First-principles data

Compound & Symmetry & Method & Result & experiment \\
\hline
orthorhombic calcium copper oxide (CaCu$_{2}$O$_{4}$) & Pmna & DFT (r2SCAN) & electron density of states mass 4.6 m_e; effective density of conduction states at 300 K 2.5e+20 per cm³; distance to the next conduction band 0.00 eV; hole mass 3.6 m_e; hole density of states mass 7.4 m_e; effective density of valence states at 300 K 5.1e+20 per cm³ & - \\
MgZn4(Se2O4)(Se2O5)2(SeO3)2 & P1 & DFT (r2SCAN) & mean Bader basin volume (Mg) 5.0 Å³; mean Bader basin volume (Zn) 9.7 Å³; mean Bader basin volume (Se) 14.8 Å³; mean Bader basin volume (O) 14.2 Å³ & - \\
hexagonal niobium(III) nitride (NbN) & P$\bar{6}$2m & DFT (r2SCAN) & shear modulus 177 GPa; Young's modulus 444 GPa; Poisson ratio 0.25; density 7.75 g/cm³; hydrostatic bulk modulus 300 GPa; universal anisotropy index 0.12 & NbN (B1 (NaCl), Fm-3m): density = 8.43 g/cm³; NbN (hexagonal epsilon-NbN, P63/mmc): shear modulus = 200.5 GPa (ceramic, 300 K, ultrasonic interferometry), Poisson's ratio = 0.272 (ceramic, 300 K, ultrasonic interferometry), bulk modulus = 360 GPa (powder, synchrotron XRD in diamond-anvil cell); NbN (hexagonal): Young's modulus = 480 GPa \\
Ca3Au4Zn2Sn2 & P-3m1 & DFT (r2SCAN) & permittivity at 633 nm (ε1) -9.5; permittivity at 633 nm (ε2) 14 & - \\
monoclinic silver iridium fluoride (Ag$_{2}$IrF$_{8}$) & C2/m & r2SCAN+rVV10 & calculated band gap 0.00 eV & - \\
CaNbRh2 & P4/mmm & DFT (r2SCAN) & mean Bader charge (Ca) 1.29 e; mean Bader charge (Nb) 1.37 e; mean Bader charge (Rh) -1.33 e & - \\
cubic dysprosium monoselenide (DySe) & Fm$\bar{3}$m & DFT (r2SCAN) & plasma frequency 6.75 eV; rms Fermi velocity 9.31 ×10⁵ m/s; resistivity times mean free path 10.6 ×10⁻¹⁶ Ω m² & - \\
monoclinic potassium thallium zinc chloride (KTlZn$_{2}$Cl$_{8}$) & C2/m & r2SCAN+rVV10 shifted to the HSE06 gap & onset of direct absorption at 1 per μm 2.84 eV; calculated onset above band gap 0.06 eV; onset of direct absorption at 10 per μm 3.46 eV; direct absorption at 589 nm 0.00 per μm; efficiency of an ideal solar cell 0.5 μm thick by direct absorption 6.2 % & - \\
monoclinic cobalt indium titanium selenide (CoInTiSe$_{3}$) & P2$_{1}$/m & DFT (r2SCAN) & mean electron mass 1.90 m_e & - \\
tetragonal FeInTeO$_{6}$ & P4$_{2}$nm & hybrid DFT (HSE06) & calculated band gap 3.40 eV & - \\
monoclinic sodium promethium holmium sulfide (Na$_{2}$PmHoS$_{4}$) & P2/m & DFT (r2SCAN) & energy of formation -2.12 eV/atom & - \\
orthorhombic Ca$_{3}$Au$_{2}$Zn intermetallic & Pnma & DFT (r2SCAN) & field gradient Vzz (Zn) 5.40 ×10²¹ V/m²; field gradient's asymmetry (Zn) 0.03; quadrupole coupling size (Zn) 15.9 MHz; highest NQR line (Zn) 4.78 MHz & - \\